Simulation summary

Task: estimate the DFT (PBE) result for hexagonal InO3Sc (P6_3/mmc) (external pressure of 9 GPa).
Answer: mean atomic volume 12.6 Å³ per atom

Task: estimate the DFT (PBEsol) result for Zr2HfGeSi2N8 (Cm).
Answer: mean atomic volume 11.7 Å³ per atom

Task: estimate the DFT (PBEsol) result for tetragonal Co3Cu2Ni3 (P-4m2).
Answer: mean atomic volume 10.6 Å³ per atom

Q: What does DFT-LDA give for rhombohedral CGePbS (R3m)?
A: The mean atomic volume is 18.3 Å³ per atom.

Q: What does PET-OMAD-S (machine-learned potential) give for W2Si3 (Fmmm)?
A: The mean atomic volume is 14.3 Å³ per atom.

Task: estimate the PBE+D3(BJ) result for orthorhombic AlBN2 (Imm2) (under uniaxial strain of -0.8% in the [010] direction).
Answer: mean atomic volume 9.5 Å³ per atom

Q: What does PET-OMat-S (machine-learned potential) give for NaCuTe (P4/nmm)?
A: The mean atomic volume is 22.9 Å³ per atom.
In experiments on NaCuTe (P4/nmm), the volume is 22.73 Å³/atom (diffraction).

Task: estimate the DFT (PBE) result for hexagonal CaPd6Si4Zr (P6/mmm).
Answer: mean atomic volume 16.8 Å³ per atom

Task: estimate the PBE+D3(BJ) result for zinc-blende AlAs (F-43m) (+1.5% uniaxial strain along [001]).
Answer: mean atomic volume 22.9 Å³ per atom
Experiment gives unstrained AlAs (F-43m) a volume of 22.67 Å³/atom (diffraction).

Q: What does DFT (PBE) give for monoclinic AlBP2 (Pm) (under uniaxial strain of -0.5% in the [001] direction)?
A: The mean atomic volume is 16.1 Å³ per atom.

Q: What does r2SCAN meta-GGA give for inverse spinel magnesium gallate (Imma)?
A: The mean atomic volume is 10.1 Å³ per atom.

Task: estimate the PBE+D3(BJ) result for trigonal ordered AlSe0.25S0.75 (P3m1).
Answer: mean atomic volume 22.2 Å³ per atom

Q: What does CHGNet 0.3.0 (machine-learned potential) give for theta-CuGa2?
A: The mean atomic volume is 16.3 Å³ per atom.
Experimentally, it has a volume of 15.59 Å³/atom (diffraction).

Task: estimate the optB88-vdW result for zinc-blende gallium arsenide (F-43m) (under biaxial strain of -1.5% in the (001) plane).
Answer: mean atomic volume 23.2 Å³ per atom
In the lab, unstrained GaAs (F-43m) shows a volume of 22.59 Å³/atom (diffraction).

Q: What does r2SCAN meta-GGA give for BaSrTi2O6 (P4/mmm) (-0.5% biaxial strain in the (110) plane)?
A: The mean atomic volume is 12.3 Å³ per atom.

Q: What does DFT (PBEsol) give for monoclinic Co4Fe (C2/m) (under uniaxial strain of +1% in the [100] direction)?
A: The mean atomic volume is 10.6 Å³ per atom.

Task: estimate the PW91 result for cubic sodium telluride (Na2Te) (Fm-3m) (under uniaxial strain of +0.8% in the [111] direction).
Answer: mean atomic volume 33.0 Å³ per atom
As measured, unstrained Na2Te (Fm-3m) has a volume of 32.42 Å³/atom (diffraction).

Q: What does DFT (PBE) give for TaWCo6 (P-6m2) (-2% biaxial strain in the (10-10) plane)?
A: The mean atomic volume is 11.5 Å³ per atom.

Q: What does DFT (PBEsol) give for rhombohedral ordered Sn0.5Ge0.25Si0.25 (R3m) (under biaxial strain of +2.4% in the (0001) plane)?
A: The mean atomic volume is 29.3 Å³ per atom.

Task: estimate the DFT (PBEsol) result for InAlPSb (Pmm2) (-1.2% uniaxial strain along [001]).
Answer: mean atomic volume 26.9 Å³ per atom

Task: estimate the DFT (PBE) result for hexagonal zirconium nitride (ZrN) (P6_3/mmc).
Answer: mean atomic volume 12.8 Å³ per atom
Experiment gives ZrN (Fm-3m) a volume of 11.99 Å³/atom (diffraction).

Task: estimate the PET-OMat-S (machine-learned potential) result for trigonal Pb2Se3Sn (P-3m1).
Answer: mean atomic volume 29.3 Å³ per atom

Task: estimate the DFT (PBEsol) result for rhombohedral AsS3Tl3 (R3m) (external pressure of 0.5 GPa).
Answer: mean atomic volume 25.2 Å³ per atom
In experiments on AsS3Tl3 (R3m) at ambient pressure, the volume is 26.41 Å³/atom (diffraction).

Q: What does DFT (PBEsol) give for monoclinic C5Zr6 (C2/m)?
A: The mean atomic volume is 13.9 Å³ per atom.